Calculated properties

compound, space group, system, theory, calculated Eg [eV], measured
monoclinic Sr5MgO6, "C2/m, #12", +2% (100) biaxial strain, RS-DDH, 5.76, -
beta-Ga2O3, C2/m, +3% biaxial strain in the (010) plane, mBJ, 4.12, unstrained Ga2O3 (C2/m): band gap 4.8 eV
monoclinic NaLi3Be2TeS3, "Cm, #8", -, HISS, 4.38, -
Rb2InLuS4, P2/m, -, optPBE-vdW, 1.43, -
NaLi3Se2, P-4m2, on the lattice of NaLi3Te2, PBEsol, 2.11, -
6H-PbI2, -, -, AK13, 3.52, PbI2 (P-3m1): band gap 2.55 eV
trigonal Ga6Se5S, "P3m1, #156", +1.6% strain applied along the [1-100] axis, HSE06+D3(BJ), 1.66, -
tetragonal ZnGa2Se4, "I-42m, #121", in the ZnIn2Se4 lattice, LC-ωPBE, 5.96, "unstrained ZnGa2Se4 (defective stannite, I-42m): band gap 2.44 eV (single crystal, 0 K, temperature-dependent optical absorption)"
SrCdZn2Si2, P-3m1, -, r2SCAN, 0.00, -
trigonal Cs2KCl3, "P-3m1, #164", -, HSE03, 5.90, -
YCuZn, C2/m, -, HSEsol, 0.00, -
monoclinic In4AlGaN6, "Pm, #6", -, vdW-DF-C09, 0.28, -
trigonal GaAlNP, "P3m1, #156", at 3 GPa, HSE06, 0.00, -
AlSiP, R3m, -, RS-DDH, 1.72, -
In3Al2As5, R3m, at 1 GPa, HSE06, 1.10, -
cubic Hf2CoCu, "Fm-3m, #225", -, HSE06, 0.00, -
orthorhombic Fe2Zn2OSe3, "C222, #21", -, optB86b-vdW, 0.00, -
ZrO2, P42/nmc, +1.5% shear strain between [100] and [001], HSE06, 5.69, "unstrained ZrO2 (tetragonal, P42/nmc): band gap 5.8 eV"
SrCaRu2Ge2, P4mm, -, HSE06, 0.00, -
tetragonal VAgAl2, "P4/mmm, #123", -, WC, 0.00, -
In2NP, P3m1, "+1.5% biaxial strain in the (0001) plane, other dimensions held", HSE06, 0.00, -
hexagonal TiWS2Te2, "P-6m2, #187", "under uniaxial strain of +2% in the [11-20] direction, other dimensions fixed", HSE06, 0.00, -
tetragonal Cs2CaI4, "I4/mmm, #139", +0.8% (001) biaxial strain, HSE06, 4.75, -
BaWSe4, I41/amd, +1% biaxial strain in the (001) plane, r2SCAN, 1.28, -